{"compound": "Ga7P4As3", "space_group": "R3m", "method": "PET-OMAD-S (machine-learned potential)", "elastic tensor component C44 [GPa]": 36.69, "Poisson's ratio (Voigt–Reuss–Hill average)": 0.259, "Vickers hardness predicted by an empirical model [GPa]": 6.249, "speed of sound (longitudinal, polycrystalline) [km s⁻¹]": 5.214, "transverse sound velocity v_t of the polycrystalline aggregate [km s⁻¹]": 2.972, "Θ_D (elastic) [K]": 355.4}
{"compound": "ScTiIr₂", "space_group": "Cmmm", "method": "MACE-MPA-0 (machine-learned potential)", "remark": "doubtful: it relaxed to a cell whose proportions differ from the given one's by over 8%", "G_Hill [GPa]": 56.89, "VRH Young's modulus [GPa]": 154.8, "Poisson's ratio (Voigt–Reuss–Hill average)": 0.361, "speed of sound (longitudinal, polycrystalline) [km s⁻¹]": 4.581, "transverse sound velocity v_t of the polycrystalline aggregate [km s⁻¹]": 2.137, "Θ_D (elastic) [K]": 284.9}
{"compound": "MnAl₂Pd₉", "space_group": "P3̄m1", "method": "BEEF-vdW", "E_f [eV per atom]": -0.47}
{"compound": "NaLaIn₂Br₆", "space_group": "R3", "method": "LAK", "remark": "doubtful", "CBM effective mass [m_0]": 5.09}
{"compound": "Ba₄Au₂AsP", "space_group": "P2/m", "method": "r2SCAN+D3(BJ)-ATM", "E_f [eV per atom]": -1.06}
{"compound": "Ba₂MgRh", "space_group": "R3m", "method": "MACE-MPA-0 (machine-learned potential)", "remark": "without LO-TO splitting", "highest optical phonon frequency at Γ [cm⁻¹]": 261}
{"compound": "Pb₃SnSe₃Te", "space_group": "R3m", "method": "r2SCAN+rVV10", "calculated minimum direct band gap [eV]": 0.397}
{"compound": "Al₂S₂Se", "space_group": "Imm2", "method": "BEEF-vdW", "direction-averaged hole mass m_h (harmonic mean) [m_0]": 0.866}
{"compound": "Rb₂AuH₅", "space_group": "I4mm", "system": "+2.4% biaxial strain in the (001) plane", "method": "r2SCAN", "average volume per atom [Å³ per atom]": 20.3}
{"compound": "Si₇C", "space_group": "I4̄2m", "system": "at 10 GPa", "method": "r2SCAN", "calculated minimum direct band gap [eV]": 0.467}
{"compound": "TiReSSe₃", "space_group": "P3m1", "method": "r2SCAN", "remark": "doubtful: it includes the strain energy of another functional's geometry", "E_f [eV per atom]": -0.71}
{"compound": "Ba₂LuPO₆", "space_group": "Fm3̄m", "system": "-0.8% biaxial strain in the (001) plane", "method": "r2SCAN+rVV10+SOC", "calculated minimum direct band gap [eV]": 5.244}
{"compound": "MgCu₄Zn", "space_group": "F4̄3m", "method": "PBEsol", "DOS near E_F (about ±0.2 eV) [states/eV per atom]": 0.403, "G_Hill [GPa]": 43.61, "VRH Young's modulus [GPa]": 116.4, "elastic tensor component C11 [GPa]": 158.4, "elastic tensor component C12 [GPa]": 97.07, "elastic tensor component C44 [GPa]": 55.22}
{"compound": "Zr₄Pt₃NiGe₄", "space_group": "R3m", "method": "PET-OMat-S (machine-learned potential)", "remark": "without LO-TO splitting", "highest optical phonon frequency at Γ [cm⁻¹]": 251}
{"compound": "BaSrHgP₂", "space_group": "Cmc2₁", "method": "PBEsol", "E_f [eV per atom]": -0.91}
{"compound": "AuMgBi", "space_group": "R-3m", "method": "PET-OMat-S (machine-learned potential)", "average volume per atom [Å³ per atom]": 25.6}
{"compound": "ScYN₂", "space_group": "Pmmm", "method": "PET-OMAD-S (machine-learned potential)", "G_Hill [GPa]": 136.7, "VRH Young's modulus [GPa]": 327.4, "Poisson's ratio (Voigt–Reuss–Hill average)": 0.197, "speed of sound (longitudinal, polycrystalline) [km s⁻¹]": 8.290, "transverse sound velocity v_t of the polycrystalline aggregate [km s⁻¹]": 5.091, "Θ_D (elastic) [K]": 716.3}
{"compound": "zinc-blende cadmium selenide", "system": "-3% uniaxial strain along [110]", "method": "N12", "remark": "without LO-TO splitting", "highest optical phonon frequency at Γ [cm⁻¹]": 167, "observed": "unstrained CdSe (zincblende, F-43m): zone-centre TO phonon 169 cm⁻¹ (300 K)"}
{"compound": "Sc2GeSe4", "space_group": "C2/m", "method": "r2SCAN", "E_f [eV per atom]": -1.41}
{"compound": "TiCo₂Pt", "space_group": "P4/mmm", "system": "-2.25% biaxial strain in the (001) plane", "method": "EAM (force field)", "remark": "doubtful: it relaxed to a cell whose proportions differ from the given one's by over 8%", "average volume per atom [Å³ per atom]": 13.2}
{"compound": "barium hexafluorozirconate (BaZrF₆)", "space_group": "Cmme", "system": "+3% biaxial strain in the (001) plane", "method": "LDA", "remark": "doubtful: it relaxed to a cell whose proportions differ from the given one's by over 8%", "average volume per atom [Å³ per atom]": 14.2, "observed": "unstrained BaZrF6 (Cmme): volume 15.02 Å³/atom (293 K, diffraction)"}
{"compound": "Sc₂GaP", "space_group": "Cmcm", "system": "+1% biaxial strain in the (001) plane", "method": "HSE06", "DOS near E_F (about ±0.2 eV) [states/eV per atom]": 0.379, "strain energy E_s [meV/atom]": 2.085, "average in-plane stress (tensile positive) [GPa]": 1.604}
{"compound": "ZnHfN₂", "space_group": "I4₁/amd", "method": "MS0", "CBM effective mass [m_0]": 0.22}
{"compound": "Mg2SiSeS3", "space_group": "P1", "method": "r2SCAN", "lowest optical-branch frequency at the BZ center (negative for an imaginary mode) [cm⁻¹]": 103.0}